First-principles data

formula; symmetry; system; method; result; experiment
trigonal LiAu2; P-3m1; -; DFT (PBEsol); "ρ_calc 14.10 g/cm^3; mean nearest-neighbour (NN) spacing 2.685 angstrom; lattice parameter a 2.823 angstrom; unit-cell edge length c 6.839 angstrom; average distance from the Au site to its 12 nearest neighbors 2.844 angstrom"; -
tetragonal CoCuZnAl; P4mm; external pressure of 8 GPa; RPBE; total magnetic moment per atom 0.04 μB per atom; -
hexagonal PbBeS2; P-6m2; -; r2SCAN+rVV10; "ρ_calc 4.703 g/cm^3; mean nearest-neighbour (NN) spacing 2.341 angstrom; lattice parameter a 3.588 angstrom; unit-cell edge length c 17.76 angstrom; average distance from the Be site to its 3 nearest neighbors 2.072 angstrom"; -
CoFeNi; P3m1; -; EAM (force field); "second-order elastic constant C44 48.96 GPa; Poisson's ratio ν_H in the Hill approximation 0.340; aggregate compressional wave velocity V_P 5.179 km s⁻¹; S-wave velocity of the polycrystalline material 2.548 km s⁻¹; Debye temperature derived from elastic moduli 381.1 K"; CoFeNi (Fm-3m): Poisson's ratio 0.35 (polycrystal)
Hg2Cd4Se5Te; P3m1; -; Stillinger-Weber (force field); V/N 28.7 Å^3/atom; -
orthorhombic YReRh2Si2; Cmmm; -; DFT-LDA; computed energy band gap 0.00 eV; -
KBaInP2; P-4m2; -; DFT (PBEsol); V/N 37.5 Å^3/atom; -
HfRuN2; P3m1; -; PET-OMat-S (machine-learned potential); V/N 11.8 Å^3/atom; -
trigonal HfTiVN3; P3m1; external pressure of 8 GPa; r2SCAN meta-GGA; "lattice parameter a 3.039 angstrom; unit-cell edge length c 7.274 angstrom; ρ_calc 9.115 g/cm^3; mean nearest-neighbour (NN) spacing 2.115 angstrom; shortest Hf–neighbor distance in the first coordination shell 2.168 angstrom; longest Hf–neighbour distance in the first coordination sphere 2.193 angstrom"; -
orthorhombic bromine(III) fluoride; Cmc2_1; (001) in-plane biaxial strain of +1%; MACE-MPA-0+D3(BJ) (machine-learned potential); V/N 17.9 Å^3/atom; unstrained BrF3 (Cmc21): volume 16.07 Å³/atom (diffraction)
rhombohedral Ga4AlP5; R3m; +4.5% shear, axes [11-20] and [1-100]; PET-OMat-S+D3(BJ) (machine-learned potential); "ΔE vs. the undeformed cell 7.026 meV/atom; shear stress component 2.434 GPa"; -
rhombohedral Sc2BiAlO6; R3; -; PBE0; computed energy band gap 4.33 eV; -